Simulation summary

Measurements on CrNaSe2 (R-3m) find a saturation moment per atom of 0.75 μB (single crystal, in a saturating field, 2 K, SQUID magnetometry). At the LDA level, rhombohedral CrNaSe2 [R-3m, no. 166] shows a magnetic moment of 0.8 μB per atom. According to LAK, trigonal CuPdCo [P-3m1, no. 164] ((0001) biaxial strain, ε∥ = +1.5%, ε⊥ = 0) has a magnetic moment of 0.7 μB per atom. According to r2SCAN+rVV10, InCrBr3 [P21/c] (-1% biaxial strain in the (001) plane) has a magnetic moment of 0.8 μB per atom. At the PBE+U level, rhombohedral Ni2MnSeO6 [R3, no. 146] shows a magnetic moment of 0.5 μB per atom. At the PBEsol level, tetragonal Al2CoMn [P4/mmm, no. 123] (-2.4% (110) biaxial strain) shows a magnetic moment of 0.4 μB per atom. At the r2SCAN level, orthorhombic NiPtCoMn [Pmmm, no. 47] shows a magnetic moment of 1.7 μB per atom. At the MS2 level, tetragonal Fe2Sr3O6 [I4/mmm, no. 139] shows a magnetic moment of 0.2 μB per atom. According to PBE+U, orthorhombic Ni3Cr2O8 [Cmce, no. 64] has a magnetic moment of 0.6 μB per atom. As measured, FePd (disordered fcc, Fm-3m) has a saturation moment per atom of 1.5 μB (298 K, atomically disordered). According to r2SCAN, L10 FePd has a magnetic moment of 1.7 μB per atom. At the r2SCAN level, rhombohedral CoFeO2 [R-3m, no. 166] shows a magnetic moment of 1.8 μB per atom. According to PBEsol, cubic Co3Fe5 [Im-3m, no. 229] (+3% (111) biaxial strain) has a magnetic moment of 2.3 μB per atom. When Sn2Co3S2 (R-3m) is measured, the saturation moment per atom is 0.13 μB (shandite). At the r2SCAN level, rhombohedral Sn2Co3S2 [R-3m, no. 166] shows a magnetic moment of 0.1 μB per atom.